Simulation summary

CaIrO3 (R-3), (0001) surface, 19.4 Å film | HSE06 | calculated band gap 0.00 eV; vs measured: bulk CaIrO3 (post-perovskite, Cmcm): band gap 0.34 eV (resistivity)